Calculated properties

Compound, Space group, System, Method, Result, experimental value
RbAuCl4, C2/c, -, r2SCAN0, volume 29.7 Å^3/atom, volume 29.33 Å³/atom (diffraction)
cubic perovskite CsCaCl3, Pm-3m, -, r2SCAN, heat of formation -2.62 eV per atom, -
SrIn2O4, Pnma, -, PBEsol, heat of formation -2.06 eV per atom, -
ErFeO3, Pnma, -, r2SCAN, lattice parameter a 5.574 Å; b-axis length 7.556 Å; lattice constant c 5.212 Å, "a = 5.593, b = 7.602, c = 5.269 Å (295 K, powder XRD, on the paper's own axes)"
rock-salt CaS, Fm-3m, -, LAK, TO(Γ) frequency 227 cm⁻¹, zone-centre TO phonon 229 cm⁻¹
PbAlO4B, "Pnma, #62", -, revPBE+D3, lattice parameter a 6.843 Å; b-axis length 5.774 Å; lattice constant c 8.200 Å, "a = 6.921, b = 5.713, c = 8.021 Å (diffraction, on the paper's own axes)"
LuLiF4, "I41/a, #88", -, revPBE+D3, volume 11.9 Å^3/atom, -
Ag2KPS4, "I-42m, #121", -, r2SCAN, cohesive energy 3.32 eV per atom, -
Rb4Ge(P2S6)2, C2/c, on the r2SCAN+rVV10 structure, CAM-B3LYP, calculated Eg^dir 6.01 eV, -
orthorhombic CrAs, -, -, SCAN, Cr spin magnetic moment ms 2.75 μB; As spin magnetic moment ms 0.00 μB, "ordered moment 1.7 μB (MnP type, for Cr, double-helical magnetic order)"
Pb5P3O12Cl, "P63/m, #176", -, r2SCANh, lattice parameter a 10.031 Å; lattice constant c 7.303 Å, "a = 9.97, c = 7.33 Å (pyromorphite)"
Pb2RbBr5, "I4/mcm, #140", -, "HSE06, corrected for spin-orbit coupling", heat of formation -1.17 eV per atom, -
monoclinic CuF2, P21/c, -, HSEsol, heat of formation -1.83 eV per atom, formation enthalpy -542.7 kJ/mol (298 K)
CsB3O5, "P212121, #19", -, r2SCAN, calculated electronic band gap 6.13 eV, optical gap 7.42 eV (absorption edge)
siderite (FeCO3), -, -, RPBE, static dielectric constant ε0 11.7, "static permittivity 6.78 (siderite, average value, mineral powder)"
alpha-Cd3P2, "P42/nmc, #137", -, vdW-DF-cx, volume 23.3 Å^3/atom, Cd3P2 (Pn-3m): volume 22.25 Å³/atom (diffraction)
O'3-NiNaO2, -, -, r2SCAN, lattice parameter a 5.335 Å; b-axis length 2.823 Å; lattice constant c 5.553 Å; angle between the a and c axes 110.85 °, "a = 5.321, b = 2.844, c = 5.582 Å (powder diffraction, on the paper's own axes)"
CaSi2B2O8, Pnma, -, HSEsol, heat of formation -2.97 eV per atom, -
rock-salt CaO, -, -, r2SCAN+rVV10, cohesive energy 5.81 eV per atom, cohesive energy 254 kcal/mol (six-coordinate structure)
diaoyudaoite (Al11NaO17), -, -, HSEsol, heat of formation -3.17 eV per atom, -
Pb3BiP3O12, "Cc, #9", -, AM05, lattice parameter a 10.481 Å; b-axis length 14.799 Å; lattice constant c 9.062 Å; angle between the a and c axes 125.27 °, -
sanmartinite (WZnO4), -, -, r2SCAN0, C33 320 GPa; C44 71.8 GPa; C66 26.9 GPa, -
RbCu2VS4, Ama2, on the r2SCAN structure, "G₀W₀@r2SCAN, plus r2SCAN's shift by spin-orbit coupling", calculated Eg^dir 2.08 eV, band gap 1.45 eV (optical measurement)
α-Ti, "P63/mmc, #194", -, LDA, longitudinal wave velocity vl 6.13 km/s; vT 2.98 km/s; Debye temperature 394 K, "longitudinal speed of sound 6.1 km/s (isotropic), transverse speed of sound 3.125 km/s (polycrystal, 295 K), Debye temperature 420 K (α, calorimetric)"